Computed values

1. A15 V₃Ir [Pm3̄n]: r²SCAN lattice constant a 4.761 Å [lab value: a = 4.79 Å (A15)]
2. NaLiAl2O4 [C2/m]: GGA-PBEsol bulk modulus 144 GPa
3. ordered Zn₀.₅Cd₀.₅Ga₂O₄ [F4̄3m]: MACE-MPA-0 (machine-learned potential) bulk modulus 158 GPa
4. ordered TiS₁.₅Se₀.₅ [P3m1], neutral V_S defect (site 3 of 3), 24-site supercell, all Δμ = 0 relative to the elemental phases: r2SCAN+D3(BJ) defect formation energy 3.19 eV
5. Ga₂YInAl₂N₆ [Cm]: MACE-MPA-0 (machine-learned potential) volume 10.7 Å³ per atom
6. C54 TiSi2 [Fddd], neutral Si vacancy, 36-atom cell: GGA-PBE density of states within about 0.4 eV of the Fermi level 0.455 states/eV per atom
7. Bi2In2As3Br3 [Cm]: PBE+D3(BJ) mean spacing of the layers 9.809 Å
8. In3GaAl2N6 [P3m1], neutral Al-on-In antisite (site 3 of 3), 36-atom cell: GGA-PBEsol mean outward shift of the defect site's first shell of neighbours -0.209 Å, largest shift of a host atom 0.257 Å
9. ScSbSe₂Te [R3m], two-dimensional (2D) nanosheet, 2-layer-thick film: PBE+D3(BJ) (remark: doubtful) electron affinity 3.79 eV
10. sphalerite zinc telluride(110) surface, film 8.7 angstroms in thickness: HSE electron affinity 3.14 eV [lab value: ZnTe (zincblende, F-43m): electron affinity = 3.53 eV (300 K)]
11. rock-salt HfC [Fm-3m]: PET-MAD-S 1.6 (machine-learned potential) volume 12.5 Å³ per atom
12. HfSSe [P3m1], sheet, 5 layers: HSE06@PBE electron affinity 4.77 eV
13. Ga₂AlAs₃ [Imm2], Ge_Ga defect, 1/10 substitution: GGA-PBEsol lattice constant a 4.038 Å, lattice constant b 12.10 Å, lattice constant c 5.702 Å, mean distance from the doped site to its 4 nearest neighbours 2.509 Å, change in volume per atom 0.936 %
14. Ti2SiGe [Pmmm], Ga substituting for Ge, under -1.2% of biaxial strain in the (100) plane (on the ordered crystal's own axes), 1 in 8: SevenNet-0 (machine-learned potential) substitution energy -0.42 eV
15. Ge₃C [P3̄m1], As_Ge defect (next to 4 Ge), 1/24 substitution: PET-OMAD-S (machine-learned potential) substitution energy 0.21 eV
16. potassium chloride, (110)-oriented film, around 11 Å in thickness: GGA-PBE electron affinity 1.48 eV
17. indium monosulfide [R3m]: PET-MAD-S 1.6+D3(BJ) (machine-learned potential) energy of formation -0.76 eV per atom [lab value: InS (Pnnm): formation enthalpy = -138.1 kJ/mol (298.15 K)]
18. Nb₃Ga₂ [P4/mbm]: GGA-PBEsol calculated band gap 0.00 eV
19. lanthanum diiodide [I4/mmm], two-dimensional (2D) nanosheet, 2-layer-thick film: revPBE work function 3.91 eV
20. fct iron platinum: GGA-PBEsol volume 13.4 Å³ per atom [lab value: volume = 13.70 Å³/atom (diffraction)]
21. rutile magnesium fluoride [P4₂/mnm], H_F defect, 1/16 substitution: SevenNet-l3i5 (machine-learned potential) substitution energy 5.51 eV
22. AsP [C2], two-dimensional (2D) nanosheet, 1-layer-thick film: HSEsol calculated band gap 1.25 eV [lab value: bulk AsP (alloy, Cmce): band gap = 0.23 eV (FTIR absorption)]
23. TiCrSb₂(101̄0) surface [P3̄m1], film 10.5 angstroms in thickness: PW91 work function 4.60 eV
24. GST124, Ga_Ge defect in a sheet, 1/4 substitution: LDA (remark: doubtful) net spin moment of the cell 0.000 μB, largest spin moment on one atom 0.000 μB
25. AuCu₃Sn₄(010) surface [C2/m], film 10.5 angstroms in thickness: r²SCAN density of states within about 0.2 eV of the Fermi level 0.316 states/eV per atom
26. B2 ScAl [Pm3̄m], Pd_Al defect, 1/16 substitution: RPBE density of states within about 0.4 eV of the Fermi level 0.569 states/eV per atom
27. MnFe₅(100) surface [C2/m], film 10.2 angstroms in thickness: GGA-PBEsol surface energy 3.15 J/m²
28. zinc-blende SiGe [F-43m]: PBE+SOC calculated band gap 0.49 eV [lab value: Si0.5Ge0.5 (alloy, amorphous): optical gap = 1.43 eV (film, hydrogenated a-Si,Ge:H, about 50 at.% Ge, magnetron sputtered, Tauc plot)]
29. ordered Zn₀.₇₅Cd₀.₂₅Te₀.₅Se₀.₅ [Fmm2]: Stillinger-Weber (force field) transverse speed of sound in a polycrystal 2.267 km/s, elastic Debye temperature 252.1 K
30. ordered Ge₀.₃₇₅Si₀.₆₂₅ [P3m1], Al_Ge defect (site 3 of 3), 1/12 substitution: revPBE substitution energy 0.47 eV
31. InGa2P2Sb [P3m1], neutral P vacancy (next to 4 Ga), 24-atom cell: GGA-PBEsol mean outward shift of the defect site's first shell of neighbours -0.266 Å, largest shift of a host atom 0.598 Å
32. ordered Mg₀.₂₅Cd₀.₂₅Zn₀.₅S(112̄0) surface [P3m1], film 5.9 angstroms in thickness: GGA-PBE (remark: doubtful: it includes the strain energy of another functional's geometry) surface energy 0.44 J/m²